Computed values

compound  space group  case  theory  remark  result  expt.
SnInPd4Ca2  P-3m1, #164  (10-10) slab, 11.8 Å slab  DFT-HSE06  -  DOS near EF (about ±0.2 eV) 0.416 states/eV per atom  -
Ru4Ir  R-3m  Pt substituting for Ir, 1 in 7  BEEF-vdW  doubtful: it includes the strain energy of another functional's geometry  ΔE_sub 0.17 eV  -
Mn2AlO6  P-31m  -  DFT-r2SCAN  -  DOS near EF (about ±0.2 eV) 0.537 states/eV per atom; spin polarisation near the Fermi level 99.95 %; maximum local spin moment 2.453 μ_B  -
NbSe2I2  C2/m, #12  -  PET-OMAD-S+D3(BJ) (machine-learned potential)  doubtful: it relaxed to a cell whose proportions differ from the given one's by over 8%  ΔHf -0.77 eV atom⁻¹  -
PbZnYb  P6_3mc, #186  (10-10) slab, 12.2 Å slab  DFT-PBEsol  doubtful  DOS near EF (about ±0.2 eV) 2.650 states/eV per atom  -
HgTl2GeTe4  I-42m, #121  (100) slab, 12.5 Å slab  N12  -  electron affinity (EA) 4.25 eV  -
TlNaO2  I4_1/amd, #141  (001) slab, 9.4 Å slab  DFT (LDA)  doubtful: it includes the strain energy of another functional's geometry  surface energy σ 1.12 J m⁻²  -
Au5Cr  Cmmm, #65  iron-for-chromium substitution, substituted fraction x = 1/4  DFT-r2SCAN  -  maximum local spin moment 3.942 μ_B  -
fergusonite yttrium orthoniobate  -  -  DFT (LDA)  -  calculated electronic band gap 3.62 eV  optical gap = 4.4 eV (at an unstated temperature, from Tauc plots of transmittance, on a single crystal)
FeIn2O4  I41/amd  -  LDA+U  -  maximum local spin moment 3.761 μ_B  -
Cu2Ba2SSe2  C2/m, #12  neutral selenium vacancy, 28-atom supercell, elemental reference states  DFT-PBEsol  -  formation energy 3.40 eV  -
YPo  Fm-3m, #225  (10-10) slab, 3.8 Å slab  DFT-r2SCAN  -  DOS near EF (about ±0.2 eV) 0.790 states/eV per atom  -
LiAg3Cl4  I-42m  (100) surface, 14.5 Å film  HLE16  -  electron affinity (EA) 5.32 eV  -
ZnGd2O4  C2/m, #12  neutral gadolinium vacancy (site 2 of 2), simulation box of 28 atoms  DFT-PBEsol  -  net μ_spin per cell 46 μ_B; maximum local spin moment 6.796 μ_B  -
Ga6PAs5  C2, #5  (100) slab, 11.9 Å slab  DFT-PBEsol  -  electron affinity (EA) 4.12 eV  -
PdRu3Zr2Si3  Amm2, #38  (110) slab, 7.1 Å slab  DFT-HSE06  -  DOS near EF (about ±0.2 eV) 0.443 states/eV per atom  -
AlGa2InS6  C2/c, #15  neutral indium-on-aluminum antisite, 40-atom supercell, elemental reference states  DFT-PBEsol  -  formation energy 1.28 eV  -
Zr5TiN6  P-3m1  neutral Ti-on-Zr antisite (site 1 of 3), 36-atom cell, from the pure elements  DFT (LDA)  doubtful: it includes the strain energy of another functional's geometry  formation energy 0.68 eV  -
CsLuTe2  P63/mmc  (11-20) surface, 4.4 Å film  DFT-HSE06  -  electron affinity (EA) 2.28 eV  -
MgCaLi2Cl6  R3, #146  zinc-for-calcium substitution, substituted fraction x = 1/4  M08-SO  -  calculated largest gap near EF 8.633 eV; calculated HOMO-LUMO gap 8.633 eV  -
Hf5Zr3Pt2Cu2  Cm  -  GAM  -  calculated electronic band gap 0.00 eV  -
NbTaTi3  -  film with its surfaces parallel to the (110) planes, film thickness ~10 Å, plane indexed on the ordered lattice  DFT-HSE06  -  E_vac − EF 3.54 eV  -
FeNbP  Pnma, #62  -  DFT-HSE06  -  DOS near EF (about ±0.4 eV) 0.214 states/eV per atom  -
Ag3AsS4 (silver tetrathioarsenate)  I-42m, #121  (100) slab, 11.3 Å slab  DFT (LDA)  doubtful: it includes the strain energy of another functional's geometry  surface energy σ 0.51 J m⁻²  -
Ru4WV5  P4/mmm, #123  (110) slab, 6.3 Å slab  DFT-PBEsol  -  DOS near EF (about ±0.2 eV) 0.974 states/eV per atom  -
Ga4Zn3AgLa2  P-4m2, #115  neutral zinc vacancy (4-fold site), 30-atom supercell, elemental reference states  PET-OMAD-S (machine-learned potential)  -  formation energy 1.28 eV  -
V5Co  Cmmm  (010) surface, 6.1 Å film  DFT (LDA)  -  E_vac − EF 4.59 eV  -
IrTi3  Fm-3m, #225  neutral iridium vacancy, Ir-rich case, periodic cell with 32 atoms  DFT-PBEsol  -  formation energy 5.36 eV  -
Co2CdF6  P-31m, #162  (11-20) slab, 10.3 Å slab  DFT-r2SCAN  -  magnetization M 0.67 μB/atom  -
Rh3Cu5  R-3m  neutral N interstitial, 32-atom cell, Rh-rich  DFT-HSE06  doubtful: it includes the strain energy of another functional's geometry  formation energy 0.55 eV  -
HfO2 (hafnium(IV) oxide)  C2/m, #12  -  DFT-r2SCAN  -  calculated Eg^dir 5.536 eV  HfO2 (monoclinic, P21/c): smallest direct gap = 5.61 eV (powder, 300 K, diffuse reflectance)
Sc5SiTe4  I4/m  (100) surface, 4.5 Å film  DFT-r2SCAN  -  E_vac − EF 3.55 eV  -